crystal  space group  system  observed  functional  remark  result
Dy3Y2S7  C2/m, No. 12  -  -  r2SCAN  -  elongation of the equilibrium shape 1.02; flatness of the equilibrium shape 1.073; share of the equilibrium shape on its main form of face 56 %; mean surface energy of the equilibrium shape 0.70 J/m²; formation energy of a 5 nm particle -2.262 eV per atom; sphericity of the equilibrium shape 0.86
(110)-oriented Bi2WO6 surface  Pca2_1, No. 29  -  -  HSE06, as a correction to r2SCAN+rVV10  -  ionisation energy by HSE06 6.94 eV; electron affinity by HSE06 at the most stable face 3.66 eV
(01-15)-oriented In2SnBr6 surface  R3, No. 146  -  -  r2SCAN+rVV10  -  surface energy 0.2 J/m²
(010)-oriented Mg7Pd2Ga2 surface  C2/m, No. 12  -  -  r2SCAN  -  work function 3.4 eV
zircon-type PbThV2O8  I-4m2, No. 119  -  -  r2SCAN  -  formation energy -2.8 eV per atom
Nb3AsSe3  P6_3/m, No. 176  -  -  HSE06  -  calculated band gap 0.0 eV
Fe6Ga2C  P4/mmm, No. 123  -  -  r2SCAN  -  formation energy 0.0 eV per atom
Ti8FeRh3  P4/mmm, No. 123  -  -  r2SCAN  -  volume 15 Å³ per atom
ScInO3  R-3, No. 148  -  -  r2SCANh  -  volume 12 Å³ per atom
(110)-oriented Nd3B2N4 surface  Immm, No. 71  -  -  PBEsol  -  surface energy 1.2 J/m²
pyrochlore Nd2Tc2O7  -  -  -  r2SCAN  -  shear modulus 94 GPa; Young's modulus 244 GPa
(001)-oriented Ca2LaGa4 surface  Immm, No. 71  -  -  RPBE  -  adsorption energy of whole NH3 in RPBE -0.56 eV
(100)-oriented Cs2TaNiSe4 surface  C2/c, No. 15  -  -  r2SCAN+rVV10  -  surface energy 0.2 J/m²
Ti3Cu4  I4/mmm, No. 139  -  -  PBEsol  -  shear modulus 68 GPa; Young's modulus 177 GPa
(001)-oriented AlVO4 surface  P-1, No. 2  -  -  r2SCAN  -  surface energy 0.7 J/m²
delafossite CuGaO2  R-3m  -  CuGaO2 (Pna21): band gap = 1.47 eV (powder, diffuse reflectance absorption edge)  HSE06  -  calculated least direct gap 3.84 eV
(001)-oriented Bi4InSe7 surface  C2/m, No. 12  -  -  RPBE  relaxed again to a c axis 13% longer than its try's  adsorption energy of H by RPBE 0.56 eV; adsorption energy of OH by RPBE 0.32 eV; adsorption energy of H less that of OH by RPBE 0.24 eV
(121)-oriented NiInO3 surface  Pnma, No. 62  -  -  RPBE  -  adsorption energy of O by RPBE 3.109 eV; adsorption energy of OOH by RPBE 4.05 eV; adsorption energy of O less that of OOH by RPBE -0.94 eV
Nb7Pt  P4/mmm, No. 123  -  -  r2SCAN  -  density 9.96 g/cm³; energy above competing phases 16 meV/atom; cohesive energy 6.55 eV/atom; states at Fermi level 0.65 per eV per atom
RbZnPO4  P2_1, No. 4  -  -  r2SCAN  -  density 3.81 g/cm³; energy above competing phases -64 meV/atom; cohesive energy 4.72 eV/atom
stibioclaudetite (SbAsO3)  -  -  -  HSE06+D3  -  calculated band gap 4.5 eV
(111)-oriented W2Mo surface  Fmmm, No. 69  -  -  r2SCAN  -  work function 4.4 eV
Mn7GaN  P4mm, No. 99  -  -  r2SCAN  the magnetic order is undecided  magnetic moment 0.4 μB per atom
HgSnF6  R-3, No. 148  -  -  r2SCAN+rVV10  -  calculated band gap 3.1 eV
In7V8MoO28  P1, No. 1  -  -  r2SCAN+U  -  density 4.94 g/cm³; energy above competing phases 34 meV/atom
SrRh4Bi12  Im-3, No. 204  -  -  r2SCAN+rVV10  -  density 10.81 g/cm³; energy above competing phases 0 meV/atom; cohesive energy 3.57 eV/atom; states at Fermi level 0.45 per eV per atom
CaTmIn6  P4/mmm  (001) surface  -  r2SCAN  -  adsorption energy of whole H2 in r2SCAN -0.09 eV
Sb4Se3S3  Pmc21  Pd on Sb's site  -  the study of a defect (r2SCAN+rVV10, against HSE06's band edges)  -  defect's formation energy in mid-gap, under the growth that favours it 0.50 eV
MgIn2GeN4  I-42m, No. 121  -  -  the study of doping limits (r2SCAN, against HSE06's band edges)  -  p-type doping limit above the valence-band top 1.32 eV; n-type doping limit below the conduction-band bottom -1.16 eV
BaGd2Mn2O7  P42/mnm  -  -  r2SCAN  -  shear modulus 75 GPa; Young's modulus 193 GPa
TmPd5Si  P4/mmm, No. 123  -  -  r2SCAN  -  bulk modulus 162 GPa
Sc2TiO5  Cmcm, No. 63  -  -  r2SCAN  -  hole self-trapping energy 0.584 eV; depth of the self-trapped hole's level 1.93 eV